{"formula": "Pd7In", "sg": "Fm-3m, No. 225", "xc": "GGA-PBEsol", "B0 [GPa]": 189}
{"formula": "AgNb2B6", "sg": "P6/mmm, No. 191", "case": "at the lattice parameters of MgNb2B6", "xc": "GGA-PBEsol", "near-Fermi-level density of states (DOS, window half-width ≈ 0.2 eV) [states/eV per atom]": 0.318}
{"formula": "Ag3SiF7", "sg": "Cm", "xc": "r²SCAN", "remark": "doubtful: it includes the strain energy of another functional's geometry", "E_form [eV per atom]": -2.19}
{"formula": "Cs3SbTe3", "sg": "R3m", "xc": "GGA-PBEsol", "C13 [GPa]": 7.71, "C33 [GPa]": 31.51, "C44 [GPa]": 5.95, "ν_VRH": 0.262, "longitudinal sound velocity vl (polycrystalline) [km/s]": 2.048, "polycrystalline transverse sound velocity [km/s]": 1.163}
{"formula": "Ba8Ni3Pt", "sg": "R-3m", "xc": "r2SCAN+rVV10", "mean atomic volume [Å³ per atom]": 42.3}
{"formula": "half-Heusler HfPtGe", "sg": "F-43m, No. 216", "xc": "optB88-vdW", "calculated band gap Eg [eV]": 1.00}
{"formula": "Y3PdNiCuAl3", "sg": "P-6, No. 174", "xc": "PET-OMat-S (machine-learned potential)", "E_form [eV per atom]": -0.66}
{"formula": "SbBPAs", "sg": "Pmm2, No. 25", "xc": "MS-PBEl", "near-Fermi-level density of states (DOS, window half-width ≈ 0.2 eV) [states/eV per atom]": 0.180, "average electron speed at the Fermi level [10⁵ m/s]": 8.642}
{"formula": "IrSi", "sg": "P4/nmm, No. 129", "xc": "OFR2", "mean atomic volume [Å³ per atom]": 13.8, "observed": "IrSi (Pnma): volume = 13.99 Å³/atom (diffraction)"}
{"formula": "TaNbCo4Al6", "sg": "I4/mmm", "xc": "GGA-PBEsol", "calculated band gap Eg [eV]": 0.00}
{"formula": "HgAlSI", "sg": "P3m1", "xc": "GGA-PBEsol", "remark": "doubtful: it relaxed to a cell whose proportions differ from the given one's by over 8%; without LO-TO splitting", "highest Γ-point phonon frequency [1/cm]": 445}
{"formula": "CsSnTlCl6", "sg": "P312, No. 149", "xc": "HSE12", "calculated lowest direct band-gap energy E_dir [eV]": 2.779}
{"formula": "Ta2Mo2CN3", "sg": "Pm, No. 6", "xc": "r²SCAN", "avg. NN distance at the Mo site (6 neighbors) [Å]": 2.203}
{"formula": "Ti2Mo2N3", "sg": "C2/m, No. 12", "xc": "WC", "near-Fermi-level density of states (DOS, window half-width ≈ 0.2 eV) [states/eV per atom]": 0.508}
{"formula": "RbNaOsO4", "sg": "I-4, No. 82", "xc": "GGA-PBEsol", "B0 [GPa]": 16}
{"formula": "Cu3Au-type Pt3Ti", "xc": "HSE06", "calculated band gap Eg [eV]": 0.00}